First-principles data

Cr2Te3 (space group R-3) | DFT (PBE) | volume 25.1 Å³/atom; vs measured: Cr2Te3 (P-31c): volume 24.27 Å³/atom (diffraction)
wurtzite GaP, +0.5% uniaxial strain along [11-20] | DFT (PBEsol) (remark: doubtful) | static dielectric constant 12.3; vs measured: unstrained GaP (F-43m): static permittivity 10.75 (low temperature)
Fe2Ni3 (space group P-3m1), -1.5% biaxial strain in the (0001) plane | EAM (force field) | energy relative to the unstrained cell 6.279 meV/atom | mean in-plane stress, positive in tension -6.363 GPa
TiSiN2O (space group Cm) | DFT (PBE) | hole mass (harmonic mean over directions) 1.392 m_e
Bi2Te2Se, atomically thin sheet, +2% biaxial strain in its plane | DFT (PBE) | hole mass (harmonic mean over directions) 0.567 m_e | energy relative to the unstrained cell 5.444 meV/atom | mean in-plane stress, positive in tension 1.299 N/m
RuAl2Co (space group Fm-3m), at 15 GPa | PET-OMat-S (machine-learned potential) | volume 11.8 Å³/atom
Mo4S7Se (space group P3m1), -1.5% biaxial strain in the (0001) plane | PBE+D3(BJ) | hole mass (harmonic mean over directions) 1.128 m_e | energy relative to the unstrained cell 7.340 meV/atom | mean in-plane stress, positive in tension -4.338 GPa
Sn2GeSi3N8 (space group Pm), +2.25% shear strain between [010] and [100] | DFT (PBE) | energy relative to the unstrained cell 0.937 meV/atom | shear stress 1.040 GPa
BaSrZr2O6 (space group Cmcm), +1.6% biaxial strain in the (001) plane, other dimensions held | DFT (r2SCAN) (remark: doubtful) | hole mass (harmonic mean over directions) 2.054 m_e
Mn2Fe2Co (space group Cm), +1.2% biaxial strain in the (001) plane | vdW-DF (remark: doubtful) | computed band gap 0.00 eV
Ba2ZrTiO6 (space group P4/mmm), +1.2% uniaxial strain along [110] | DFT (PBE) (remark: doubtful) | hole mass (harmonic mean over directions) 1.270 m_e
GeSiO4 (space group Cmmm), on the lattice of SnSiO4 | hybrid DFT (HSE06) | computed band gap 2.96 eV